Computed values

With vdW-DF3-opt2, we obtain for SrMgSnSe4 in Fdd2 a mean atomic volume of 28.6 A^3/atom. When it is measured, the volume is 28.47 Å³/atom (293 K, diffraction).
Calculations on orthorhombic palladium disulfide with revPBE (remark: it relaxed far from the starting structure) yield a mean atomic volume of 34.8 A^3/atom. Experiment gives it a volume of 18.99 Å³/atom (diffraction).
Calculations on Nb2C in Pnma with OFR2 yield a mean atomic volume of 14.0 A^3/atom.
With BEEF-vdW, we obtain for rock-salt sodium hydride a mean atomic volume of 14.2 A^3/atom. When it is measured, the volume is 14.53 Å³/atom (diffraction).
Calculations on hexagonal ReB₄ (rhenium tetraboride) in P6₃/mmc, #194 with revTPSS yield a mean atomic volume of 7.9 A^3/atom.
Calculations on Sc3CrO6 in R-3 with r²SCAN yield a mean atomic volume of 11.3 A^3/atom.
With optB88-vdW, we obtain for tetragonal LaAgSb₂ in P4/nmm, #129 a mean atomic volume of 26.9 A^3/atom.
Calculations on monoclinic CrS (chromous sulfide) in C2/c, #15 with optB88-vdW yield a mean atomic volume of 15.4 A^3/atom. Experiment gives CrS (P63/mmc) a volume of 14.81 Å³/atom (diffraction).
Calculations on A15 Ti₃Ir with r²SCAN yield a mean atomic volume of 15.7 A^3/atom. In experiments on it, the volume is 15.64 Å³/atom (diffraction).
Calculations on vacancy-ordered double perovskite cesium hexabromotellurate(IV) with MS2 yield a mean atomic volume of 37.9 A^3/atom. Experiment gives it a volume of 35.71 Å³/atom (diffraction).
With BLYP, we obtain for stannite-type copper cadmium tin selenide a mean atomic volume of 27.1 A^3/atom. Experimentally, Cu2CdSnSe4 (I-42m) has a volume of 24.26 Å³/atom (diffraction).
Calculations on columbite-type nickel(II) niobate with rVV10 yield a mean atomic volume of 11.5 A^3/atom. When NiNb2O6 (Pbcn) is measured, the volume is 11.09 Å³/atom (diffraction).